Cr3ZrS6 [C2/m, No. 12] | DFT-r2SCAN | largest atom-resolved magnetic moment 3.38 Bohr magnetons | E(lowest non-FM order) − E(FM) -18 meV per magnetic atom
YZnSn2 [P4/nmm] | DFT-r2SCAN | ρ 7.00 g/cm³ | decomposition energy ΔE_d (compound minus competing phases) 32 meV atom⁻¹ | cohesive energy 3.51 eV/atom | total density of states (TDOS) at E_F 0.39 per eV per atom
NaBa2OsO6 [Fm-3m, No. 225] | r2SCAN+rVV10 | largest atom-resolved magnetic moment 0.44 Bohr magnetons | magnetic polarization J 0.08 T | absolute value of the spin polarization at E_F 95 % | E(lowest non-FM order) − E(FM) 12 meV per magnetic atom [measured: saturation moment per atom = 0.02 μB (magnetization)]
AgHg2InSe4 [I-4, No. 82] | r2SCAN+rVV10 | total magnetic moment per atom 0.00 Bohr magnetons per atom
LiRhSe2 [R3m, No. 160] | DFT-r2SCAN | mean atomic volume 19.8 Å³/atom
Cr2SbO6 [C2/m, No. 12] | r2SCAN+U | total magnetic moment per atom 0.56 Bohr magnetons per atom
KNaAu2O4 [C2/m] | r2SCAN+rVV10 | shear modulus 24 GPa | elastic modulus 63 GPa
BaGa2Te4 [I422, No. 97] | DFT-HSE06 | calculated min. direct gap 1.58 eV
wolframite InTaO4 [P2/c] | DFT-PBE | calculated VBM–CBM gap 3.54 eV
MoFeBe [Cmcm, No. 63] | DFT-r2SCAN | formation energy per atom -0.07 eV/atom
Y8As3I8 [R-3m, No. 166] | DFT-PBE | mean atomic volume 36.1 Å³/atom
Ni2ZnAl2 [P-3m1, No. 164] | DFT-r2SCAN | total magnetic moment per atom 0.00 Bohr magnetons per atom